Computed values

SrB₂S₃O₁₃ in Pnma
functional: DFT-r2SCAN
⟨V_Bader⟩(Sr): 16.6 Å^3
⟨V_Bader⟩(B): 1.1 Å^3
⟨V_Bader⟩(S): 3.4 Å^3
⟨V_Bader⟩(O): 14.9 Å^3

Cd₂Sn₃O₈ in C2/m
functional: DFT-r2SCAN
V/N: 14 Å^3/atom

ZnF₂·4H₂O in Pca2₁
functional: r²SCAN+rVV10
V/N: 8 Å^3/atom
observed: volume 8.39 Å³/atom (diffraction)

La₄SbAsS₂ in P2/m
functional: r²SCAN+rVV10
intraband plasma frequency: 3.49 eV
Fermi-surface rms average of v_F: 5.80 ×10⁵ m/s
product of electrical resistivity ρ and carrier mean free path λ: 24.3 ×10⁻¹⁶ Ω m²
min. plasma freq.: 3.29 eV
ħω_p (max): 3.75 eV
product of resistivity and electron mean free path along the most favourable axis: 21.1 ×10⁻¹⁶ Ω m²

strontium tetrafluoroborate in C2/m
functional: DFT-r2SCAN
density of states effective mass for electrons: 0.65 m_e
N_c at 300 K: 1.3e+19 cm⁻³
ΔE to next CB: 1.11 eV
hole mass: 9.7 m_e
effective hole mass for density of states calculations: 12 m_e
N_v at 300 K: 1.1e+21 cm⁻³

Mg₆Ag₃Ga in P2₁/m
functional: DFT-r2SCAN
minimum magnesium–silver bond distance d_min: 2.78 Å
minimum magnesium–gallium bond distance d_min: 2.81 Å
shortest Mg–Mg bond length: 2.93 Å

YbCu₂ in Imma
functional: DFT-r2SCAN
calculated electronic band gap E_g with SOC included: 0.00 eV

La2CuZnO6 in R-3
functional: DFT-r2SCAN
imaginary dielectric function ε_2 (interband only) at 0.5 eV: 8.2
imaginary dielectric function ε_2 (interband only) at 0.75 eV: 2.8
imaginary dielectric function ε_2 (interband only) at 1 eV: 3.3
imaginary dielectric function ε_2 (interband only) at 1.25 eV: 15
imaginary dielectric function ε_2 (interband only) at 1.5 eV: 15
imaginary dielectric function ε_2 (interband only) at 2 eV: 6.5